First-principles data

We ran r2SCAN meta-GGA on BaTa2O6 (P-31m) and found that its electronic permittivity is 3.70, its ionic permittivity is 11.7, its refractive index is 1.92, its birefringence is 0.240, its reflectance below the gap is 0.100 and its electronic polarisability is 15.9 Å³ per formula unit.
We ran HSE06 hybrid DFT on α′-NaV2O5 and found that its electronic permittivity is 19.3, its refractive index is 4.40, its birefringence is 5.299, its reflectance below the gap is 0.396 and its electronic polarisability is 20.0 Å³ per formula unit. Experimentally, it has an electronic permittivity of 7.7 (single crystal, along b, 300 K, oscillator fit to infrared reflectivity).
We ran HSE06 hybrid DFT on BaNiO2 (Cmcm) and found that its electronic permittivity is 4.15, its refractive index is 2.04, its birefringence is 0.251, its reflectance below the gap is 0.117 and its electronic polarisability is 7.68 Å³ per formula unit.
When Sn2(SO4)3 (P-1) is calculated with HSE06 hybrid DFT, the electronic permittivity is 2.85, the refractive index is 1.69, the birefringence is 0.052, the reflectance below the gap is 0.066 and the electronic polarisability is 21.2 Å³ per formula unit.